{"formula": "K3MnCl5", "sg": "I4/mcm", "case": "spins ferromagnetic", "xc": "r2SCAN meta-GGA", "lattice constant a [Å]": 8.418, "c [Å]": 14.34, "crystallographic density Dx [g/cm^3]": 2.285, "average distance from each atom to its closest neighbor [Å]": 2.721}
{"formula": "Cr2 La1 Si2", "sg": "I4/mmm, no. 139", "case": "uniaxial strain ε = +1.6% along [110]", "xc": "DFT (PBEsol)", "lattice constant a [Å]": 4.047, "c [Å]": 10.61, "crystallographic density Dx [g/cm^3]": 5.715, "average distance from each atom to its closest neighbor [Å]": 2.580, "smallest first-neighbour distance of lanthanum [Å]": 3.110, "distance from lanthanum to the furthest atom in its first coordination sphere [Å]": 3.337}
{"formula": "Al3 Ir7", "sg": "C2/m, no. 12", "xc": "r2SCAN meta-GGA", "lattice constant a [Å]": 13.44, "b-axis length [Å]": 4.094, "c [Å]": 5.263, "crystallographic density Dx [g/cm^3]": 16.95, "average distance from each atom to its closest neighbor [Å]": 2.521, "β (conventional cell) [°]": 105.2}
{"formula": "Co5 Ge1", "sg": "P-3m1, no. 164", "case": "10 GPa", "xc": "r2SCAN meta-GGA", "lattice constant a [Å]": 3.935, "c [Å]": 4.838, "crystallographic density Dx [g/cm^3]": 9.403, "average distance from each atom to its closest neighbor [Å]": 2.387, "smallest first-neighbour distance of germanium [Å]": 2.404, "distance from germanium to the furthest atom in its first coordination sphere [Å]": 2.419}
{"formula": "Ba2 Bi1 Dy1 O6", "sg": "Fm-3m, no. 225", "case": "4 GPa", "xc": "DFT (PBEsol)", "lattice constant a [Å]": 8.502, "crystallographic density Dx [g/cm^3]": 8.020, "average distance from each atom to its closest neighbor [Å]": 2.289, "smallest first-neighbour distance of barium [Å]": 3.006, "distance from barium to the furthest atom in its first coordination sphere [Å]": 3.006, "change in cell volume [%]": -2.934, "expt.": "Ba2 Bi1 Dy1 O6 (Fm-3m) at ambient pressure: a = 8.583 Å (diffraction)"}
{"formula": "Cl10 K1 Li1 Sn4", "sg": "I422, no. 97", "case": "1.5 GPa", "xc": "r2SCAN meta-GGA", "lattice constant a [Å]": 7.697, "c [Å]": 13.52, "crystallographic density Dx [g/cm^3]": 3.631, "average distance from each atom to its closest neighbor [Å]": 2.708, "smallest first-neighbour distance of chlorine [Å]": 2.617, "distance from chlorine to the furthest atom in its first coordination sphere [Å]": 3.655}
{"formula": "2H-BaNiO3", "sg": "P63/mmc", "case": "+2% biaxial strain in the (0001) plane", "xc": "HSE06 hybrid DFT", "lattice constant a [Å]": 5.757, "c [Å]": 4.757, "crystallographic density Dx [g/cm^3]": 5.936, "average distance from each atom to its closest neighbor [Å]": 2.067, "smallest first-neighbour distance of barium [Å]": 2.887, "distance from barium to the furthest atom in its first coordination sphere [Å]": 3.039, "expt.": "unstrained BaNiO3 (2H-BaNiO3 type, P63/mmc): a = 5.629, c = 4.811 Å"}
{"formula": "cubic FeF3", "sg": "Pm-3m, no. 221", "case": "parallel magnetic moments", "xc": "DFT (PBEsol)", "lattice constant a [Å]": 3.849, "crystallographic density Dx [g/cm^3]": 3.285, "average distance from each atom to its closest neighbor [Å]": 1.925, "expt.": "FeF3 (D0_12, R-3c): density 3.52 g/cm³"}
{"formula": "chalcopyrite MgSiN2", "sg": "I-42d", "case": "+2.4% biaxial strain in the (001) plane", "xc": "DFT (PBEsol)", "lattice constant a [Å]": 4.719, "c [Å]": 7.677, "crystallographic density Dx [g/cm^3]": 3.123, "average distance from each atom to its closest neighbor [Å]": 1.849, "smallest first-neighbour distance of silicon [Å]": 1.758, "distance from silicon to the furthest atom in its first coordination sphere [Å]": 1.758, "expt.": "unstrained MgSiN2 (Pna21): density 3.12 g/cm³ (X-ray density, X-ray powder diffraction)"}
{"formula": "Nb2 Se1", "sg": "P4/nmm, no. 129", "xc": "r²SCAN+D3(BJ)", "lattice constant a [Å]": 3.382, "c [Å]": 9.841, "crystallographic density Dx [g/cm^3]": 7.813, "average distance from each atom to its closest neighbor [Å]": 2.710, "smallest first-neighbour distance of niobium [Å]": 2.656, "distance from niobium to the furthest atom in its first coordination sphere [Å]": 3.382}
{"formula": "B1 N1", "sg": "F-43m, no. 216", "case": "+1% equibiaxial strain in (111)", "xc": "DFT (PBEsol)", "lattice constant a [Å]": 3.630, "crystallographic density Dx [g/cm^3]": 3.447, "average distance from each atom to its closest neighbor [Å]": 1.561, "smallest first-neighbour distance of nitrogen [Å]": 1.561, "distance from nitrogen to the furthest atom in its first coordination sphere [Å]": 1.575, "strain perpendicular to the (111) plane [%]": -0.164, "expt.": "unstrained B1 N1 (c-B1 N1, diamond-like, F-43m): density 3.43 g/cm³; unstrained B1 N1 (zincblende, F-43m): a = 3.615 Å (298 K)"}
{"formula": "In2B2As3Sb", "sg": "Fmm2", "xc": "r2SCAN meta-GGA", "lattice constant a [Å]": 7.638, "b-axis length [Å]": 7.722, "c [Å]": 11.75, "crystallographic density Dx [g/cm^3]": 5.728, "average distance from each atom to its closest neighbor [Å]": 2.303, "smallest first-neighbour distance of boron [Å]": 2.145}
{"formula": "In1 Sb2 Zn2", "sg": "I4/mmm, no. 139", "case": "+2.4% equibiaxial strain in (110)", "xc": "r2SCAN meta-GGA", "lattice constant a [Å]": 4.035, "c [Å]": 15.89, "crystallographic density Dx [g/cm^3]": 6.289, "average distance from each atom to its closest neighbor [Å]": 2.884, "smallest first-neighbour distance of antimony [Å]": 2.730, "distance from antimony to the furthest atom in its first coordination sphere [Å]": 2.730}
{"formula": "Hg1 Se1 Si1", "sg": "P3m1, no. 156", "case": "3 GPa", "xc": "DFT (PBEsol)", "lattice constant a [Å]": 3.626, "c [Å]": 5.365, "crystallographic density Dx [g/cm^3]": 8.364, "average distance from each atom to its closest neighbor [Å]": 2.601, "smallest first-neighbour distance of selenium [Å]": 2.528, "distance from selenium to the furthest atom in its first coordination sphere [Å]": 2.528}
{"formula": "Ni7 Pt1 Sn8", "sg": "P-3m1, no. 164", "case": "uniaxial strain ε = -2.25% along [1-100]", "xc": "r2SCAN meta-GGA", "lattice constant a [Å]": 7.833, "c [Å]": 5.131, "crystallographic density Dx [g/cm^3]": 9.318, "average distance from each atom to its closest neighbor [Å]": 2.569, "smallest first-neighbour distance of nickel [Å]": 2.560, "distance from nickel to the furthest atom in its first coordination sphere [Å]": 2.662}
{"formula": "Cd3 Pb3 Se1 Te5", "sg": "Cm, no. 8", "xc": "DFT (PBEsol)", "lattice constant a [Å]": 18.69, "b-axis length [Å]": 4.447, "c [Å]": 8.911, "crystallographic density Dx [g/cm^3]": 7.738, "average distance from each atom to its closest neighbor [Å]": 2.912, "β (conventional cell) [°]": 103.8}
{"formula": "S6 Si5", "sg": "C2/m, no. 12", "xc": "r2SCAN meta-GGA", "lattice constant a [Å]": 6.232, "b-axis length [Å]": 10.73, "c [Å]": 6.262, "crystallographic density Dx [g/cm^3]": 2.776, "β (conventional cell) [°]": 108.1}
{"formula": "C1 Ca1 Ru1", "sg": "P4/nmm, no. 129", "case": "6 GPa", "xc": "r2SCAN meta-GGA", "lattice constant a [Å]": 3.681, "c [Å]": 7.606, "crystallographic density Dx [g/cm^3]": 4.934, "average distance from each atom to its closest neighbor [Å]": 2.363, "smallest first-neighbour distance of calcium [Å]": 2.960, "distance from calcium to the furthest atom in its first coordination sphere [Å]": 3.282}
{"formula": "As6 Ga4 In3 Sb1", "sg": "Cm, no. 8", "case": "-2% equibiaxial strain in (001)", "xc": "r2SCAN meta-GGA", "lattice constant a [Å]": 17.96, "b-axis length [Å]": 4.094, "c [Å]": 10.29, "crystallographic density Dx [g/cm^3]": 5.621, "average distance from each atom to its closest neighbor [Å]": 2.496, "smallest first-neighbour distance of gallium [Å]": 2.444}
{"formula": "Ba2 Nb1 O6 Tl1", "sg": "I4/m, no. 87", "xc": "HSE06 hybrid DFT", "lattice constant a [Å]": 5.917, "c [Å]": 8.441, "crystallographic density Dx [g/cm^3]": 7.507, "average distance from each atom to its closest neighbor [Å]": 2.169, "minimum nearest-neighbour distance for Tl [Å]": 2.236}
{"formula": "Pt2 S6 Se1 Te1 Ti2", "sg": "P1, no. 1", "xc": "r²SCAN+D3(BJ)", "lattice constant a [Å]": 6.632, "b-axis length [Å]": 6.891, "c [Å]": 6.899, "crystallographic density Dx [g/cm^3]": 6.051, "average distance from each atom to its closest neighbor [Å]": 2.388}
{"formula": "Ge6SnTe8", "sg": "R-3", "xc": "r²SCAN+rVV10", "lattice constant a [Å]": 9.741, "c [Å]": 16.94, "crystallographic density Dx [g/cm^3]": 5.637, "average distance from each atom to its closest neighbor [Å]": 2.733, "smallest first-neighbour distance of tin [Å]": 2.967, "distance from tin to the furthest atom in its first coordination sphere [Å]": 2.967}
{"formula": "H6 Li2 Pt1", "sg": "Fm-3m, no. 225", "xc": "HSE06 hybrid DFT", "lattice constant a [Å]": 6.662, "crystallographic density Dx [g/cm^3]": 4.830, "average distance from each atom to its closest neighbor [Å]": 1.791, "smallest first-neighbour distance of hydrogen [Å]": 1.629, "distance from hydrogen to the furthest atom in its first coordination sphere [Å]": 1.629, "expt.": "a = 6.768 Å (295 K, powder X-ray diffraction)"}
{"formula": "Bi1 P1 Te1 Zn1", "sg": "R-3m, no. 166", "case": "+0.5% equibiaxial strain in (0001)", "xc": "HSE06+D3", "lattice constant a [Å]": 4.151, "c [Å]": 41.68, "crystallographic density Dx [g/cm^3]": 6.935, "average distance from each atom to its closest neighbor [Å]": 2.741, "smallest first-neighbour distance of bismuth [Å]": 2.989, "distance from bismuth to the furthest atom in its first coordination sphere [Å]": 3.073}